{"formula": "Ta2AlC MAX phase", "sg": "P63/mmc", "xc": "HSE06", "V/N [Å^3/atom]": 14.2}
{"formula": "Nb₂V₃Mo₂", "sg": "No. 166", "xc": "HSE12s", "remark": "doubtful: this method may have relaxed the cell to another structure than the given one", "V/N [Å^3/atom]": 15.0}
{"formula": "Pb₄CdS₄Te", "sg": "No. 87", "case": "uniaxial strain ∥ [100]: +0.5%", "xc": "r2SCAN", "V/N [Å^3/atom]": 27.2}
{"formula": "Cu₃AsS₃Se", "sg": "No. 8", "case": "biaxially strained by -1.5% in the (010) plane", "xc": "PBEsol", "V/N [Å^3/atom]": 18.4}
{"formula": "BaZnCd₆", "sg": "No. 123", "case": "biaxially strained by +1% in the (110) plane", "xc": "r2SCAN", "V/N [Å^3/atom]": 25.8}
{"formula": "Pb2MnZnO2SeS", "sg": "P3m1", "xc": "PBEsol", "V/N [Å^3/atom]": 20.0}
{"formula": "C₉H₇Sb₃", "sg": "No. 2", "xc": "r2SCAN+D3(BJ)", "V/N [Å^3/atom]": 12.6}
{"formula": "Mo₂Co₃Si₄", "sg": "No. 44", "case": "biaxially strained by +3.6% in the (001) plane", "xc": "r2SCAN", "V/N [Å^3/atom]": 14.1}
{"formula": "CuGaO₂", "sg": "No. 43", "xc": "PBEsol", "V/N [Å^3/atom]": 11.7, "measured": "CuGaO2 (R-3m): volume 11.32 Å³/atom (diffraction)"}
{"formula": "Ag₈Ni", "sg": "No. 139", "case": "biaxially strained by -1.5% in the (001) plane", "xc": "HSE06", "V/N [Å^3/atom]": 16.8}
{"formula": "Ga₂Al₄AsSb₅", "sg": "No. 156", "xc": "GAM", "V/N [Å^3/atom]": 29.9}
{"formula": "Fe₅B₂", "sg": "No. 15", "xc": "PBEsol", "V/N [Å^3/atom]": 9.2}
{"formula": "NiPtPdCu", "sg": "No. 216", "xc": "PET-OMat-S (machine-learned potential)", "V/N [Å^3/atom]": 13.5}
{"formula": "YLuAu₄O₈", "sg": "No. 82", "xc": "r2SCAN", "V/N [Å^3/atom]": 12.7}
{"formula": "Hf₂MoGe₂", "sg": "No. 127", "xc": "SG4", "V/N [Å^3/atom]": 17.0}
{"formula": "Pb₂O₃", "sg": "No. 14", "xc": "HSE06", "V/N [Å^3/atom]": 15.6, "measured": "volume 15.28 Å³/atom (diffraction)"}
{"formula": "post-aragonite CaCO3", "sg": "Pmmn", "xc": "PBEsol", "V/N [Å^3/atom]": 10.4, "measured": "CaCO3 (R-3c): volume 12.20 Å³/atom (diffraction)"}
{"formula": "ordered La₃In₀.₅Ga₀.₅", "sg": "No. 187", "case": "at a pressure of 3 GPa", "xc": "r2SCAN", "V/N [Å^3/atom]": 29.4}
{"formula": "BaCaSn₂O₆", "sg": "No. 38", "xc": "rigid-ion Morse (force field)", "V/N [Å^3/atom]": 13.5}
{"formula": "Mn₄CuPdNi₂", "sg": "No. 65", "case": "at a pressure of 10 GPa", "xc": "PET-OMat-S (machine-learned potential)", "V/N [Å^3/atom]": 11.2}
{"formula": "Hf₃TiTa₄Si₄", "sg": "No. 38", "case": "uniaxial strain ∥ [010]: -1%", "xc": "PBEsol", "V/N [Å^3/atom]": 17.1}
{"formula": "Cs₂LiNF₆", "sg": "No. 225", "case": "at a pressure of 3 GPa", "xc": "PET-OMat-S (machine-learned potential)", "V/N [Å^3/atom]": 14.7}
{"formula": "Mn6WFe", "sg": "Amm2", "xc": "PBEsol", "remark": "doubtful", "V/N [Å^3/atom]": 11.3}
{"formula": "Sc2InO", "sg": "R-3m", "case": "at 3 GPa", "xc": "r2SCAN", "V/N [Å^3/atom]": 16.4}